First-principles data

Within GGA-PBE, a (110)-oriented rocksalt lithium chloride surface (10.7 Å film) is found to have a conduction band minimum below the vacuum level of 1.63 eV.
Within GGA-PBE, a sheet of orthorhombic Mo1 S4 W1 [Pmmn] (3 layers) is found to have a conduction band minimum below the vacuum level of 4.18 eV.
Measurements on WS2 (R3m) find an electron affinity of 3.62 eV (film, 1 layer, inverse photoemission with UPS). A sheet of hexagonal tungsten(IV) sulfide (WS₂) [P6₃/mmc] (2 layers) was studied in LDA, where its conduction band minimum below the vacuum level equals 4.21 eV.
a (112̄0)-oriented trigonal Ge4 Si1 Sn1 surface [P3m1] (8.3 Å film, hydrogen-capped) was studied in GGA-PBE, where its conduction band minimum below the vacuum level equals 3.64 eV.
The (10-10) surface of wurtzite BP [P63mc] (11.0 Å film) was studied in PBE+D3(BJ), where its conduction band minimum below the vacuum level equals 4.47 eV.
A sheet of monoclinic Mo1 O4 W1 [Cm] (1 layer) was studied in r²SCAN, where its conduction band minimum below the vacuum level equals 5.63 eV.
Within HSE06@PBE, a (110) slab of tetragonal zirconium(IV) silicate (ZrSiO₄) [I4₁/amd] (7.0 Å film) is found to have a conduction band minimum below the vacuum level of 2.83 eV.
Measurements on HfO2 (phase not stated) find an electron affinity of 2.7 eV. Within RPBE, the (010) surface of monoclinic HfO2 [P21/c] (10.3 Å film) is found to have a conduction band minimum below the vacuum level of 1.14 eV.
A (10-11) film of Ca1 Sb2 Zn2 (about 14 Å thick) was studied in PBE+D3(BJ), where its conduction band minimum below the vacuum level equals 3.62 eV.
Within GGA-PBEsol, the (010) surface of Cd2ZnTe3 [Imm2] (13.5 Å film) is found to have a conduction band minimum below the vacuum level of 3.87 eV.
a (112̄0)-oriented trigonal Al1 N2 Sc1 surface [P3m1] (5.0 Å film) was studied in revPBE, where its conduction band minimum below the vacuum level equals 2.35 eV.
Within SCAN, a sheet of WMoTe4 [C2/m] (2 layers) is found to have a conduction band minimum below the vacuum level of 3.76 eV.
A (110) slab of diamond (carbon) (10.1 Å film, hydrogen-capped) was studied in HSE06@PBE, where its conduction band minimum below the vacuum level equals 0.80 eV.
Within GGA-PBEsol, a (100)-oriented tetragonal Ba1 Hf2 O6 Sr1 surface [I4̄2m] (5.8 Å film) is found to have a conduction band minimum below the vacuum level of 1.49 eV.
Within vdW-DF-C09, the (010) surface of RhMnS4 [P21/c] (11.0 Å film) (remark: doubtful) is found to have a conduction band minimum below the vacuum level of 4.77 eV.
Within PW91, a (001)-oriented rocksalt sodium fluoride surface (4.7 Å film) is found to have a conduction band minimum below the vacuum level of 1.34 eV.
a (010)-oriented monoclinic Mg1 O2 Sn1 surface [P2₁/m] (3.5 Å film) was studied in HSE06+D3(BJ), where its conduction band minimum below the vacuum level equals 2.58 eV.
Within PBE+D3, a (112̄0)-oriented rhombohedral As1 P1 Si1 Zn1 surface [R3m] (5.8 Å film) is found to have a conduction band minimum below the vacuum level of 4.93 eV.
a (112̄0)-oriented rhombohedral B1 In1 N1 P1 surface [R3m] (6.8 Å film) was studied in GGA-PBE, where its conduction band minimum below the vacuum level equals 4.37 eV.
Within HSE, a (112̄0)-oriented CuPt-ordered In₂AsSb surface (4.5 Å film) is found to have a conduction band minimum below the vacuum level of 3.46 eV.
A sheet of BiNbC2 [R3m] (1 layer) was studied in GGA-PBE (remark: doubtful), where its conduction band minimum below the vacuum level equals 5.03 eV.
Within rev-vdW-DF2, a sheet of CdI2-type MgI2 [P-3m1] (3 layers) is found to have a conduction band minimum below the vacuum level of 2.94 eV.
Within GGA-PBE, the (11-20) surface of InAlPSb [P3m1] (6.4 Å film) is found to have a conduction band minimum below the vacuum level of 4.59 eV.
Within GGA-PBE, a (100) slab of orthorhombic hafnium zirconate (HfZrO₄) [Pmmn] (3.6 Å film) is found to have a conduction band minimum below the vacuum level of 2.56 eV.